DFT results

Compound	Space group	Functional	Volume [Å3/atom]	observed
AsHgInSe	R3m	DFT-HSE06	29	-
tantalum tungsten boride TaW₃B₄	Pmm2	DFT-PBEsol	10	-
BK₃P₂	C2/c	HSE06+D3	27	volume 29.20 Å³/atom (diffraction)
BiCo₇Nb₈O₄₈Sr₁₆	P1̄	r²SCAN+U	13	-
HoGa	Cmcm	DFT-r2SCAN	23	-
calcium hafnium tin oxide Ca₇Hf₁₂SnO₃₂	Cm	DFT-r2SCAN	14	-
Ge₃₂Si₃₁Ta	P4̄3m	DFT-r2SCAN	21	-
zirconium vanadium oxide ZrV₃O₉	Cc	r²SCAN+U	14	-
CaLa₈Ir₄ intermetallic	I4/m	DFT-r2SCAN	29	-
ordered Hg₀.₂₅Cd₀.₇₅Se	P4̄3m	HSE06+D3	28	-
AsBi₃Te₂	C2/c	r²SCAN+rVV10	31	-
tantalum nickel phosphide Ta₅Ni₄P₄	I4/m	DFT-r2SCAN	13	-
lithium manganese iodide LiMnI₃	R3̄	r²SCAN+U	32	-
1T-NiTe₂	P3̄m1	vdW-DF-cx	22	volume 22.94 Å³/atom (diffraction)
Mg3Pd4In2	R-3m	r²SCAN+rVV10	18	-
bismuth iron niobium oxide Bi₆FeNb₃O₁₈	P1	DFT-r2SCAN	14	-